At the GGA-PBE level, a nanosheet of SnBiSbTe₄ shows an electron affinity of 4.36 eV.
At the LDA level, a neutral Y vacancy in YSc₂N₃ (P4/mmm) (calculated in a cell of 48 atoms) (remark: doubtful) shows a net spin moment of the cell of 0.478 μB and a largest spin moment on one atom of 0.067 μB.
According to GGA-PBE, a neutral Sb-on-Bi antisite (6-fold site) in a sheet of Bi₂ScSbSe₂Te₄ (calculated in a cell of 20 atoms) has a height between the outermost atoms of 7.249 Å, a mean outward shift of the defect site's first shell of neighbours of -0.066 Å and a largest shift of a host atom of 0.102 Å.
According to WC, the (001) surface of rock-salt ZrN (Fm-3m) (15.9 Å film) (remark: doubtful: it includes the strain energy of another functional's geometry) has a surface energy of 1.69 J/m².
Experiment gives CoFe (Pm-3m) a saturation moment per atom of 2.5 μB (0 K). According to LDA, CoFe (Cmmm) has a magnetic moment of 2.07 μB per atom.
At the GGA-PBE level, a (110)-oriented LiNiAl₂ surface (Fm3̄m) (8.3-Å-thick slab) shows a work function of 3.62 eV.
According to GGA-PBEsol, ordered Cd₀.₅Zn₀.₅Te (Cm) has a bulk modulus of 45 GPa.
Experiment gives CsPbI3 (Pnma) a volume of 47.46 Å³/atom (295 K, diffraction). At the PET-OMat-S (machine-learned potential) level, γ-CsPbI3 (Pnma) shows a volume of 48.5 Å³ per atom.
According to HSE06@PBE, the (0001) surface of beta-Ge3N4 (P63/m) (7.7 Å film) has an ionization energy of 6.80 eV.
According to PW91, a nanosheet of BiSbTeSe₂ (remark: doubtful) has an ionization energy of 5.39 eV.
According to LDA, the (100) surface of V3B2 (P4/mbm) (5.7 Å film) has a density of states within about 0.2 eV of the Fermi level of 0.938 states/eV per atom.
According to GGA-PBE, a (112̄0)-oriented surface of lanthanum yttrium oxide (LaYO₃) (P3m1) (7.6-Å-thick slab) has an ionization energy of 4.17 eV.
At the GGA-PBEsol level, a neutral Na vacancy (9-fold site) in hexagonal sodium bismuthide (P6₃/mmc) (calculated in a cell of 24 atoms) shows a mean outward shift of the defect site's first shell of neighbours of -0.209 Å and a largest shift of a host atom of 0.340 Å.
At the GGA-PBEsol level, a neutral Mo-on-Ti antisite in TiMoN₂ (P3̄m1) (calculated in a cell of 36 atoms) shows a mean outward shift of the defect site's first shell of neighbours of 0.022 Å and a largest shift of a host atom of 0.025 Å.
At the MACE-MPA-0 (machine-learned potential) level, Ge₄HfSn₂SiO₁₆ (P1) shows a bulk modulus of 16 GPa.
According to SCAN, a neutral native Al interstitial in ordered In₀.₂Al₀.₈P₀.₆As₀.₄ (Cm) (30 atoms per supercell, pure elements as reference) (remark: doubtful: it includes the strain energy of another functional's geometry) has a formation energy of 3.38 eV.